compound & symmetry & case & functional & computed energy band gap [eV] & measured \\
\hline
ordered HgSe0.5S0.5 & P-4m2 & - & mBJ & 0.31 & - \\
D022 Ga3Ta & - & +2.4% biaxial strain in the (001) plane, other dimensions held & DFT-r2SCAN & 0.00 & - \\
cuprite Cu2O & - & +0.5% biaxial strain in the (001) plane & DFT-PBEsol & 0.52 & unstrained Cu2O (Pn-3m): band gap 2.1 eV (298 K) \\
antiperovskite Sr3NSb & - & at 1 GPa & HSE06@PBE & 1.12 & Sr3NSb (Pm-3m): optical gap 1.15 eV (at an unstated temperature, by diffuse reflectance, on a powder) \\
cubic antiperovskite Ca3NSb & - & - & HSE03 & 0.93 & - \\
rhombohedral BaTiO3 & R3m & - & DFT-HSE06 & 3.65 & BaTiO3 (tetragonal perovskite): band gap 3.2 eV (approximate value) \\
BaSe (barium selenide) & Fm-3m & on the lattice of BaS & DFT-r2SCAN & 2.21 & unstrained BaSe (Fm-3m): band gap 3.7 eV \\
iron pyrite (FeS2) & - & - & WC & 0.30 & - \\
HfSiC2 & P-4m2 & - & LAK & 0.26 & - \\
TiSiC2 & P3m1 & - & DFT-r2SCAN & 1.24 & - \\
zinc-blende GaAs & - & +0.75% shear strain between [110] and [001] & HSE06@PBE & 1.10 & unstrained GaAs (zincblende, F-43m): band gap 1.42 eV (300 K, spectroscopic ellipsometry) \\
3R-CaSi2 & - & +2.4% uniaxial strain along [1-100] & DFT (LDA) & 0.00 & unstrained CaSi2 (3-layer polytype, R-3m): band gap 0 eV (metallic, no gap) \\
AlIn2P2As & I-4m2 & - & DFT-r2SCAN & 1.37 & - \\
face-centered cubic Ir & - & - & vdW-DF-cx & 0.00 & band gap 0 eV (a metal, no gap) \\
ordered Si0.5Ge0.5 & P-3m1 & +1.2% uniaxial strain along [0001] & GW (G₀W₀@PBE) & 0.55 & Si0.5Ge0.5 (alloy, amorphous): optical gap 1.45 eV (film, hydrogenated a-Si,Ge:H, about 50 at.% Ge, glow discharge, Tauc plot) \\
BeZnS2 (beryllium zinc sulfide) & P3m1 & +2% uniaxial strain along [0001] & PBE0@PBE & 4.84 & - \\
ZB InP & - & at 3 GPa & GLLB-SC & 1.76 & InP (F-43m) at ambient pressure: band gap 1.35 eV (300 K) \\
BeZnSe2 (beryllium zinc selenide) & R3m & +1% biaxial strain in the (0001) plane & HSE06@PBE & 3.37 & - \\
Mo2IrCu intermetallic & Pmm2 & - & RPBE & 0.00 & - \\
In2AlN3 (indium aluminum nitride) & P3m1 & - & GLLB-SC & 1.14 & - \\
Sr2NH & R-3m & +2.4% uniaxial strain along [11-20] & DFT-PBE & 1.82 & - \\
CaGaSnH (calcium gallium tin hydride) & P3m1 & - & HSE06+D3(BJ) & 0.67 & - \\
BN & Fmm2 & +1% biaxial strain in the (010) plane, other dimensions held & GW (G₀W₀@PBEsol) & 4.93 & unstrained BN (hexagonal (h-BN), P63/mmc): band gap 5.8 eV (reflection) \\
rock-salt TiC & - & +1.6% biaxial strain in the (110) plane & rVV10 & 0.00 & - \\
wurtzite GaN & P63mc & -1% uniaxial strain along [0001] & GLLB-SC & 3.26 & unstrained GaN (wurtzite, P63mc): band gap 3.51 eV (2 K) \\
ordered CaTe0.25S0.75 & Pm-3m & - & DFT-HSE06 & 3.03 & - \\
W2IrCu & Pmm2 & - & DFT (LDA) & 0.00 & - \\
rock-salt SrS & - & +2.4% uniaxial strain along [111] & GW (G₀W₀@PBE) & 3.87 & unstrained SrS (Fm-3m): band gap 4.1 eV \\
Ge2Si & I4_1/amd & - & HSE06@PBE & 1.02 & - \\
TiTaB2 & P4/mmm & - & RPBE & 0.00 & - \\
Mg3ZnSe4 & Cm & - & DFT-PBE & 2.02 & - \\
YAlN2 (yttrium aluminum nitride) & P3m1 & - & PBEsol+SOC & 1.76 & - \\